First-principles data

Calculations on CsCuSe (space group Cmcm) with r2SCAN meta-GGA yield a ρ_calc of 4.15 g/cm3, a decomposition energy (negative if stable) of -45 meV/atom and an E_coh of 3.22 eV per atom. With r2SCAN meta-GGA, we obtain for Fe4BP (space group Pmn2_1) a total magnetic moment per atom of 1.37 Bohr magnetons per atom. Calculations on Heusler Co2MnGa (space group Fm-3m) with PBE, from the elastic constants yield a compressional wave speed in the polycrystal of 5.98 km s⁻¹, a vt (polycrystal) of 3.16 km s⁻¹ and a Debye temperature θD calculated from elastic constants of 450 K. When it is measured, the Debye temperature is 360 K (L21 full Heusler, single crystal, calorimetric, specific heat). With r2SCAN meta-GGA, we obtain for Sr2SiS4 (space group P2_1/m) a total magnetic moment per atom of 0.00 Bohr magnetons per atom. With r2SCAN+U, we obtain for Pb2MnF6 (space group I4/mmm) a max. atomic moment of 4.16 μ_B, a saturation magnetic polarisation Js of 0.00 T and an energy by which FM order is favored over the best competing order of -28 meV per magnetic atom. With HSE06 hybrid DFT, we obtain for LiMnF4 (space group I4_1md) a theoretical smallest direct gap of 4.03 eV. Calculations on Y2NiOs3 (space group P6_3/mmc) with r2SCAN meta-GGA yield a volume per atom of 17.3 Å^3/atom. Calculations on CsSb4O6Cl (space group P6/mmm) with r2SCAN+rVV10 yield a total magnetic moment per atom of 0.00 Bohr magnetons per atom.